Computed values

compound, space group, system, experimental value, method, remark, result
Re1 S1 Se1, P-1, "+2% biaxial strain in the (001) plane, other dimensions held", -, DFT-LDA, -, orientationally averaged effective hole mass (harmonic average) 0.752 m₀
Pt3SSe5, P3m1, +3% biaxial strain in the (0001) plane, -, LDA+SOC, -, electronic density of states near the Fermi level (within about 0.2 eV) 0.232 states/eV per atom
Bi2 Cu1 O6 Ti1, P4mm, -, -, PBE+D3(BJ), -, magnetic moment per atom 0.10 μB/atom
La2 Na2 O10 Si3, I4/mmm, -2.4% biaxial strain in the (001) plane, -, B3LYP, -, theoretical E_gap 4.28 eV
CsMgF3, Pm-3m, "+3% uniaxial strain along [111], other dimensions held", -, DFT (PBE), -, "orientationally averaged effective hole mass (harmonic average) 1.481 m₀; strain energy 5.016 meV/atom; σ (uniaxial, tension positive) 3.381 GPa"
Ba1 O2 S2 Sr1 Zn2, Amm2, -1.5% biaxial strain in the (001) plane, -, PET-OMat-S+D3(BJ) (machine-learned potential), -, strain energy 3.509 meV/atom; ⟨σ_∥⟩ (tension positive) -2.080 GPa
Al5 As4 In1 P2, Pmm2, "+2.4% biaxial strain in the (010) plane, other dimensions held", -, PET-OMat-S (machine-learned potential), -, strain energy 13.21 meV/atom; ⟨σ_∥⟩ (tension positive) 3.584 GPa
O6 Pb1 Sr1 Ti2, Pmm2, -, -, DFT (PBE), -, orientationally averaged effective hole mass (harmonic average) 0.935 m₀
SnSe (tin monoselenide), -, "atomically thin sheet, +4.5% biaxial strain in its plane", -, r2SCAN meta-GGA, doubtful: it relaxed to a cell whose proportions differ from the given one's by over 8%, CBM depth below vacuum 3.39 eV
LuLiH2F2, R3m, at 8 GPa, -, DFT (PBEsol), -, lattice constant a 3.580 Å; c lattice constant 16.32 Å; theoretical density 6.105 g/cm3; mean nearest-neighbor separation 2.082 Å; first-shell ⟨d⟩ at the Lu site 2.032 Å
Ge1 Si9, Imm2, +6.75% shear strain between [100] and [001], -, GFN1-xTB (tight binding), doubtful: the gap is so narrow that the bands may be crossed or inverted, theoretical minimum direct energy gap 0.568 eV
TiS2 (titanium(IV) sulfide), P-3m1, +0.5% biaxial strain in the (0001) plane, -, PBE+D3(BJ), without LO-TO splitting, highest Γ-point phonon frequency 379 cm-1
TlAlPAs, Pmm2, -, -, DFT (PBEsol), -, G_H 31.15 GPa; aggregate Young's modulus Y (VRH) 80.29 GPa; polycrystalline Poisson's ratio ν (Hill average) 0.289; longitudinal wave velocity of the polycrystalline aggregate 4.306 km s⁻¹; polycrystalline transverse sound velocity 2.347 km s⁻¹; Θ_D (elastic) 267.4 K
SrGeS3, R3m, -, -, PET-MAD-S 1.6 (machine-learned potential), without LO-TO splitting, highest Γ-point phonon frequency 304 cm-1
In3 Ru1, P42/mnm, +3% uniaxial strain along [001], -, PET-OMAD-S (machine-learned potential), -, "strain energy 4.612 meV/atom; σ (uniaxial, tension positive) 2.253 GPa"
Ag1 F3 Rb1, I4/mcm, -, -, DFT (PBE), -, electronic density of states near the Fermi level (within about 0.2 eV) 0.229 states/eV per atom
Mg1 O2 Zn1, P3m1, -, -, DFT (PBE), -, lowest optical phonon frequency at Γ (imaginary shown as negative) 129.7 cm-1; mean electronic dielectric constant ε_∞ 3.765; zero-frequency electronic refractive index (directional average) 1.940
Cd1 Hg1 S2, P-4m2, -, -, PET-OMat-S (machine-learned potential), -, compression modulus 51 GPa
ZrN (zirconium mononitride), P63/mmc, started as P63/mmc, -, optB86b-vdW, -, electronic density of states near the Fermi level (within about 0.2 eV) 0.273 states/eV per atom; energy difference ΔE vs. the rock salt (B1) structure 47.51 meV/atom
AlB2-type CaSi2, P6/mmm, -, CaSi2 (P-3m1): volume = 22.25 Å³/atom (diffraction), r2SCAN meta-GGA, -, mean atomic volume 20.3 Å^3/atom
C1 Si5, P3m1, -, -, DFT-LDA, -, E_f 0.28 eV per atom
KLaZr2O6, Amm2, -, -, MACE-MPA-0 (machine-learned potential), without LO-TO splitting, highest Γ-point phonon frequency 753 cm-1
NbP (niobium phosphide), P63/mmc, started as wurtzite, -, r2SCAN meta-GGA, doubtful: it includes the strain energy of another functional's geometry, E_f -0.67 eV per atom
Al1 N2 Y1, R-3m, -, -, DFT (PBE), -, m_e* 0.29 m₀